Crystal  Space group  Case  Functional  Remark  Result  lab value
bütschliite K2Ca(CO3)2  -  -  LDA  -  calculated band gap Eg 4.37 eV  -
CdCl2-type nickelous iodide  -  -  HSEsol  -  static k value 6.8  static permittivity = 8 (in the basal plane, infrared reflectivity)
phenakite (beryllium orthosilicate)  -  -  r²SCAN+D3  -  high-frequency dielectric constant 2.74  -
URu2Si2  I4/mmm, tetragonal  -  HSE06  -  enthalpy of formation -1.07 eV per atom  -
Nb2CAs MAX phase  P63/mmc  -  B3LYP  the same as without the splitting, since it is a metal in B3LYP  highest Γ-point phonon frequency including LO-TO splitting 585 cm^-1  -
orthorhombic Sb2Se3  Pnma  -  LDA  -  calculated band gap Eg 0.71 eV  band gap = 1.15 eV
matlockite-type bismuth(III) oxyiodide  -  -  r²SCAN+rVV10  the highest polar mode's  zone-centre transverse optical phonon frequency 448 cm^-1  -
Sm4GaSbS9  Aea2, orthorhombic  -  BLYP  -  cell length a 13.980 Å; lattice constant b 14.508 Å; length of lattice vector c 14.793 Å  a = 13.64, b = 13.983, c = 14.166 Å (293 K, diffraction, on the paper's own axes)
YRh2  Fd-3m  -  LAK  -  cell length a 7.624 Å  a = 7.498 Å (diffraction)
Cs4Ge(P2Se6)2  Pca2_1, orthorhombic  -  rVV10  -  cell length a 14.412 Å; lattice constant b 7.511 Å; length of lattice vector c 24.805 Å  a = 14.327, b = 7.62, c = 24.63 Å (293 K, diffraction, on the paper's own axes)
CsSCN  Pnma  -  B3LYP  it relaxed far from the starting structure  calculated minimum direct band gap 5.30 eV  -
Mn2ZnAs2  P-3m1  -  HSEsol  -  calculated band gap Eg 1.09 eV  -
rock-salt gadolinium monoarsenide  -  -  optB86b-vdW  -  volume 25.0 Å3/atom  volume = 25.08 Å³/atom (diffraction)
full-Heusler Co2FeGa  -  -  r²SCAN+D4  -  cell length a 5.654 Å  a = 5.737 Å (L2_1)
thallium arsenic selenide  R3m, rhombohedral  -  LDA  -  enthalpy of formation -0.24 eV per atom  -
Ag6Mo10O33  P-1  -  PBEsol  it relaxed far from the starting structure  static k value 15.5  static permittivity = 14 (ceramic, microwave, sintered at 500 C)
tellurantimony (diantimony tritelluride)  -  -  r²SCAN+rVV10  -  c33 33.2 GPa; c44 20.8 GPa; c66 29.0 GPa  -
pyrite-type manganese ditelluride  -  -  SCAN  -  enthalpy of formation -0.32 eV per atom  formation enthalpy = -125.6 kJ/mol
NiWO4  P2/c  -  PBE+D3  -  high-frequency dielectric constant 8.64  -
Gd4GaSbS9  Aea2, orthorhombic  -  PBE0  -  calculated band gap Eg 3.82 eV  band gap = 2.41 eV (orthorhombic)
bcc elemental barium  -  -  r²SCANh  -  incompressibility 8 GPa  bulk modulus = 9.8 GPa (298 K, compressibility)
wurtz-kesterite Li2ZnSnSe4  -  using the r²SCAN-relaxed structure  mTASK  -  calculated band gap Eg 2.94 eV  band gap = 2.0 eV (powder, diffuse reflectance)
potassium metaniobate  Pm-3m, cubic  -  HSE06+D3  -  cell length a 3.954 Å  a = 4.02 Å (E2_1 (perovskite type), listed as cubic, diffraction)
C15 HfCo2  -  -  vdW-DF-cx  -  enthalpy of formation -0.40 eV per atom  formation enthalpy = -118 kJ/mol (by direct synthesis calorimetry)